RPBE gives Hf2ZrTiSi4 (Pmm2) a density of states N(E) averaged over approximately EF ± 0.2 eV of 0.421 states/eV per atom.

PBEsol predicts that TaNbCo4 (P-6m2) has an E_f of -0.23 eV atom⁻¹.

PBEsol gives SnGeSi4 (Imm2) (under biaxial strain of +1.5% in the (001) plane, other dimensions fixed) a mean nearest-neighbour (NN) spacing of 2.446 Å, a shortest center-to-vertex distance in the Ge coordination polyhedron of 2.439 Å and a maximum first-shell Ge–neighbour separation r_max of 2.446 Å.

PBE gives Co3Te4 (Fd-3m) (remark: doubtful) a total magnetic moment per atom of 0.06 Bohr magnetons per atom.

PBEsol predicts that Hf2CN (R-3m) (under biaxial strain of -3% in the (0001) plane) has a density of states N(E) averaged over approximately EF ± 0.2 eV of 0.227 states/eV per atom, an avg. Fermi velocity vF of 8.952 10⁵ m/s and a direction-averaged in-plane stress σip (positive for tension) of -18.80 GPa.

HSE06@PBE predicts that Cs2Zn3N2S (P6/mmm) has a theoretical band gap Eg of 1.40 eV.

MACE-MPA-0 (machine-learned potential) gives barium metatitanate (Amm2) (under biaxial strain of +1% in the (001) plane) a ΔE vs. the undeformed cell of 2.485 meV atom⁻¹ and a direction-averaged in-plane stress σip (positive for tension) of 2.878 GPa.

vdW-DF-cx predicts that YHg (Pm-3m) (under biaxial strain of +2% in the (001) plane, other dimensions fixed) has a density of states N(E) averaged over approximately EF ± 0.2 eV of 1.145 states/eV per atom, an avg. Fermi velocity vF of 3.151 10⁵ m/s, a ΔE vs. the undeformed cell of 10.11 meV atom⁻¹ and a direction-averaged in-plane stress σip (positive for tension) of 3.188 GPa.

LDA (VWN) gives WMoSe4 (P-6m2) a theoretical band gap Eg of 0.74 eV. Experiment gives Mo0.5W0.5Se2 (monolayer, P63/mmc) an optical gap of 1.65 eV (monolayer, 12 K, photoluminescence).

PBE predicts that In2NAs (R3m) (under biaxial strain of +0.5% in the (11-20) plane) has a density of states N(E) averaged over approximately EF ± 0.2 eV of 0.206 states/eV per atom, a ΔE vs. the undeformed cell of 0.408 meV atom⁻¹ and a direction-averaged in-plane stress σip (positive for tension) of 0.592 GPa.

PBE gives SnSi4Ge5 (R3m) (-2% biaxial strain in the (11-20) plane) a V/N of 22.8 Å3/atom.

GFN1-xTB (tight binding) predicts that ScGa3N4 (P-6m2) (remark: doubtful: it relaxed to a cell whose proportions differ from the given one's by over 8%) has a V/N of 11.7 Å3/atom.

PBE gives Ti2V2WMo (C2/m) a lowest optical-branch frequency at the BZ center (negative for an imaginary mode) of 136.0 cm^-1.

HSE06@PBE gives CuAu-I GaAlAs2 (+1.5% uniaxial deformation along [100]) a theoretical minimum direct energy gap of 1.856 eV.

PBE+D3(BJ) gives ZrSn3S4Se4 (P3m1) a cell parameter a of 3.724 Å, a c of 23.75 Å, a D_calc of 5.191 g/cm³, a mean nearest-neighbour (NN) spacing of 2.635 Å, a shortest center-to-vertex distance in the S coordination polyhedron of 2.595 Å and a maximum first-shell S–neighbour separation r_max of 2.602 Å.

PBEsol predicts that B3 zinc monoxide (shear strain of +1.8% between the [001] and [110] directions) has a theoretical minimum direct energy gap of 0.572 eV. Measurements on unstrained ZnO (zinc blende, F-43m) find a band gap of 3.27 eV.